{"formula": "CuPtSr2", "sg": "P63/mmc", "case": "-3% (0001) biaxial strain", "xc": "r2SCAN meta-GGA", "lattice strain Δd/d_0 of the (0001) planes [%]": 1.706}
{"formula": "AlGaIn6N6Sb2", "sg": "Cm", "case": "fixed AlGaIn6N6As2 cell", "xc": "r2SCAN meta-GGA", "electronic DOS in a window of about ±0.4 eV centered on the Fermi energy [states/eV per atom]": 0.142}
{"formula": "AgMnNaTe2", "sg": "Cm", "case": "at 0.5 GPa", "xc": "HSE06 hybrid DFT", "net spin moment [μ_B/atom]": 0.00}
{"formula": "Mo3Nb3W", "sg": "Fmm2", "case": "uniaxial [010] strain of -1.5%", "xc": "DFT (PBEsol)", "volume [Å3/atom]": 16.1}
{"formula": "AgO8S2Sc", "sg": "C2/m", "xc": "r2SCAN meta-GGA", "unit cell dimension a [Å]": 8.386, "b [Å]": 5.347, "c lattice constant [Å]": 7.302, "crystal density [g/cm³]": 3.502, "mean nearest-neighbour distance [Å]": 1.589, "conventional unit cell angle β [deg]": 92.57}
{"formula": "Pb2MoO5 (dilead molybdate)", "sg": "I4mm", "xc": "r2SCAN meta-GGA", "formation energy [eV/atom]": -1.74, "measured": "Pb2MoO5 (C2/m): formation enthalpy -1274 kJ/mol (298.15 K, solution calorimetry)"}
{"formula": "CoPt", "sg": "R-3m", "case": "fixed PtRu cell", "xc": "r2SCAN meta-GGA", "electronic DOS in a window of about ±0.2 eV centered on the Fermi energy [states/eV per atom]": 0.906, "avg. Fermi velocity v_F [10⁵ m/s]": 4.119, "spin polarisation near the Fermi level [%]": -60.89, "maximum spin magnetic moment on a single atom [μB]": 2.090, "measured": "CoPt (P4/mmm): ordered moment 1.7 μB (for Co, on a powder)"}
{"formula": "InN6Sc4Y", "sg": "P3m1", "xc": "DFT (PBEsol)", "remark": "without LO-TO splitting", "highest-frequency Γ mode without LO–TO splitting [1/cm]": 620}
{"formula": "LaCmBr3Cl3", "sg": "P-6", "case": "-1.5% uniaxial strain along [11-20]", "xc": "DFT (PBEsol)", "volume [Å3/atom]": 26.7}
{"formula": "BrCa4IN2", "sg": "R-3m", "xc": "r2SCAN meta-GGA", "volume [Å3/atom]": 21.7}
{"formula": "pyrochlore bismuth stannate", "case": "-2% (110) biaxial strain", "xc": "r2SCAN meta-GGA", "calculated E_g [eV]": 3.08, "measured": "unstrained Bi2Sn2O7 (phase not stated): optical gap 2.79 eV (powder, direct-transition Tauc plot, UV-vis diffuse reflectance)"}
{"formula": "InOPZn", "sg": "Pmc21", "case": "uniaxial [100] strain of -0.75%", "xc": "v2-sregTM", "electronic DOS in a window of about ±0.2 eV centered on the Fermi energy [states/eV per atom]": 0.061}
{"formula": "Pb3S2Te", "sg": "P-3m1", "case": "ordered P-3m1 structure with 17% unlike-atom pairs", "xc": "MACE-MPA-0 (machine-learned potential)", "volume [Å3/atom]": 29.8}
{"formula": "AuKSe2Te", "sg": "C2/c", "xc": "HSE06 hybrid DFT", "calculated E_g [eV]": 1.15}
{"formula": "As7La2SbSc6", "sg": "Imm2", "xc": "DFT (PBEsol)", "formation energy [eV/atom]": -1.31}
{"formula": "Sn3SeTe2", "sg": "I4/mmm", "case": "at 3 GPa", "xc": "r2SCAN meta-GGA", "volume [Å3/atom]": 29.0}